Computed values

compound & symmetry & case & theory & remark & result & expt. \\
\hline
BaCa3Se4 & #194 & neutral Ca interstitial (Ca_i), 48-atom supercell & B3PW91 & doubtful: the moment doesn't fit the electron count, so bands are partly filled on this k-mesh & calculated maximum bandgap in the neighbourhood of the Fermi energy 1.497 eV; calculated HOMO-LUMO gap 0.000 eV; net spin magnetic moment per cell 1.5 Bohr magnetons; largest single-site spin moment (m_max) 0.079 Bohr magnetons & - \\
Ba3HfTi2O9 & P-3m1 & Ni substituting for Ti, 1 in 4 & HSE06 & - & calculated maximum bandgap in the neighbourhood of the Fermi energy 2.525 eV; calculated HOMO-LUMO gap 2.525 eV & - \\
YAgZrS4 & #74 & neutral missing S atom (VS) (next to 1 Ag, 1 Y and 2 Zr), 28-atom supercell & rMS-RPBEl & - & calculated maximum bandgap in the neighbourhood of the Fermi energy 0.959 eV; calculated HOMO-LUMO gap 0.959 eV & - \\
β′-LiNiPO4 & - & Sb dopant on a P site (SbP), substitution level 1/6 & HSE06 & - & calculated maximum bandgap in the neighbourhood of the Fermi energy 4.465 eV; calculated HOMO-LUMO gap 4.465 eV; net spin magnetic moment per cell 12 Bohr magnetons; largest single-site spin moment (m_max) 1.762 Bohr magnetons & undoped LiNiPO4 (Pnma): optical gap = 5.1 eV (powder, main absorption edge in diffuse reflectance) \\
Cu4As4ClF19 & #1 & - & HSE06+D3(BJ) & not the ground state; doubtful & calculated maximum bandgap in the neighbourhood of the Fermi energy 4.081 eV & - \\
In2Al2PAs3 & #38 & - & HSE06 & - & calculated maximum bandgap in the neighbourhood of the Fermi energy 1.651 eV; calculated HOMO-LUMO gap 1.651 eV & - \\
BaCaSn2O6 & #31 & N dopant on an O site (NO) (site 1 of 4), substitution level 1/24 & r2SCAN & doubtful & calculated maximum bandgap in the neighbourhood of the Fermi energy 1.397 eV & - \\
PbFAt & - & 2D slab & HSE03 & - & calculated maximum bandgap in the neighbourhood of the Fermi energy 2.303 eV; calculated HOMO-LUMO gap 2.303 eV & - \\
K2NaBP2 & #12 & Ba dopant on a K site (BaK) (6-fold site), substitution level 1/12 & r2SCANh & - & calculated maximum bandgap in the neighbourhood of the Fermi energy 1.917 eV; calculated HOMO-LUMO gap 0.524 eV; net spin magnetic moment per cell 1 Bohr magnetons; largest single-site spin moment (m_max) 0.107 Bohr magnetons & - \\
Ga5Al3As6Sb2 & #6 & - & optB88-vdW & - & calculated maximum bandgap in the neighbourhood of the Fermi energy 0.437 eV; calculated HOMO-LUMO gap 0.437 eV & - \\
FrTl2Cl3 & #139 & neutral missing Fr atom (VFr), 30-atom supercell & HSE06 & - & calculated maximum bandgap in the neighbourhood of the Fermi energy 4.064 eV; calculated HOMO-LUMO gap 0.000 eV & - \\
NbOBr2 & - & In dopant on a Nb site (InNb) in a sheet, substitution level 1/8 & HSE06 & - & calculated maximum bandgap in the neighbourhood of the Fermi energy 1.108 eV; calculated HOMO-LUMO gap 1.108 eV & - \\
Ga7P4As3 & #8 & neutral As-on-Ga antisite (AsGa) (site 7 of 7), 42-atom supercell & r2SCAN & - & calculated maximum bandgap in the neighbourhood of the Fermi energy 0.489 eV; calculated HOMO-LUMO gap 0.489 eV & - \\
In5Ga3TeSe7 & #156 & Al dopant on an In site (AlIn) (site 5 of 5), substitution level 1/15 & HISS & - & calculated maximum bandgap in the neighbourhood of the Fermi energy 0.905 eV; calculated HOMO-LUMO gap 0.905 eV & - \\
SrAs & #187 & - & HISS & - & calculated maximum bandgap in the neighbourhood of the Fermi energy 0.834 eV; calculated HOMO-LUMO gap 0.834 eV & - \\
SrZrTeO6 & #149 & Hf dopant on a Zr site (HfZr), substitution level 1/6 & HISS & - & calculated maximum bandgap in the neighbourhood of the Fermi energy 5.750 eV; calculated HOMO-LUMO gap 5.750 eV & - \\
Mg2Pb3S5 & #12 & Na dopant on a Mg site (NaMg), substitution level 1/6 & rev-vdW-DF2 & - & calculated maximum bandgap in the neighbourhood of the Fermi energy 0.571 eV; calculated HOMO-LUMO gap 0.000 eV & - \\
chalcopyrite ZnSiAs2 & - & - & HSE12 & - & calculated maximum bandgap in the neighbourhood of the Fermi energy 1.984 eV; calculated HOMO-LUMO gap 1.984 eV & band gap = 1.7 eV \\
KSbP2O8 & #148 & As dopant on an O site (AsO) (4-fold site), substitution level 1/32 & AM05 & - & calculated maximum bandgap in the neighbourhood of the Fermi energy 1.740 eV; calculated HOMO-LUMO gap 0.000 eV & - \\
AlPSiS & - & neutral S-on-P antisite (SP) in a sheet, 48-atom supercell & HSE12s & doubtful: the cell's symmetry or starting geometry may have kept it from a lower structure & calculated maximum bandgap in the neighbourhood of the Fermi energy 2.006 eV; net spin magnetic moment per cell 1 Bohr magnetons; largest single-site spin moment (m_max) 0.062 Bohr magnetons & - \\
K2HgSnSe4 & I-42m & - & r2SCAN+D3(BJ) & - & calculated maximum bandgap in the neighbourhood of the Fermi energy 1.964 eV; calculated HOMO-LUMO gap 1.964 eV & K2HgSnSe4 (tetragonal): band gap = 2.01 eV \\
Ba2V2O7 & #12 & - & TASK & - & calculated maximum bandgap in the neighbourhood of the Fermi energy 4.120 eV; calculated HOMO-LUMO gap 4.120 eV & Ba2V2O7 (P-1): band gap = 3.09 eV (powder, UV-visible absorption edge) \\
α-SrSiO3 & - & - & r2SCAN+D3(BJ)-ATM & - & calculated maximum bandgap in the neighbourhood of the Fermi energy 5.310 eV; calculated HOMO-LUMO gap 5.310 eV & - \\
CdNiC2O6 & #148 & - & HSE06 & - & calculated maximum bandgap in the neighbourhood of the Fermi energy 5.131 eV; calculated HOMO-LUMO gap 5.131 eV; largest single-site spin moment (m_max) 1.772 Bohr magnetons & - \\
Ba2ScAsO6 & #225 & - & DD-r2SCANH & - & calculated maximum bandgap in the neighbourhood of the Fermi energy 5.559 eV; calculated HOMO-LUMO gap 5.559 eV & - \\
Ca2MnI6 & - & neutral Mn-on-Ca antisite (MnCa) in a sheet, 36-atom supercell & HSE06 & - & calculated maximum bandgap in the neighbourhood of the Fermi energy 4.123 eV; calculated HOMO-LUMO gap 4.123 eV; net spin magnetic moment per cell 25 Bohr magnetons; largest single-site spin moment (m_max) 4.565 Bohr magnetons & - \\
Na2LiCoH6 & #164 & neutral Li-on-Co antisite (LiCo), 60-atom supercell & HSE06 & - & calculated maximum bandgap in the neighbourhood of the Fermi energy 2.303 eV; calculated HOMO-LUMO gap 1.613 eV; net spin magnetic moment per cell 2 Bohr magnetons; largest single-site spin moment (m_max) 0.232 Bohr magnetons & - \\
KLiMgO2 & C2/m & neutral O vacancy (5-fold site), 30-atom cell & HSE06 & - & calculated maximum bandgap in the neighbourhood of the Fermi energy 2.830 eV; calculated HOMO-LUMO gap 2.347 eV & - \\
RbCa2Cl5 & #71 & neutral missing Cl atom (VCl) (3-fold site), 32-atom supercell & DD-RSH-CAM & - & calculated maximum bandgap in the neighbourhood of the Fermi energy 4.858 eV; calculated HOMO-LUMO gap 2.334 eV; net spin magnetic moment per cell 1 Bohr magnetons; largest single-site spin moment (m_max) 0.044 Bohr magnetons & - \\
Al2PAs & #115 & - & HSE06 & - & calculated maximum bandgap in the neighbourhood of the Fermi energy 1.925 eV; calculated HOMO-LUMO gap 1.925 eV & - \\
HgZn7SeTe7 & #6 & Sb dopant on a Te site (SbTe) (site 3 of 7), substitution level 1/14 & HSE06 & - & calculated maximum bandgap in the neighbourhood of the Fermi energy 1.101 eV; calculated HOMO-LUMO gap 0.000 eV & - \\
wolframite-type GaTaO4 & #13 & Pd dopant on a Ta site (PdTa), substitution level 1/4 & HSE06 & - & calculated maximum bandgap in the neighbourhood of the Fermi energy 1.976 eV; calculated HOMO-LUMO gap 0.688 eV; net spin magnetic moment per cell 1 Bohr magnetons; largest single-site spin moment (m_max) 0.306 Bohr magnetons & undoped GaTaO4 (P2/c): band gap = 4.61 eV (powder, diffuse reflectance) \\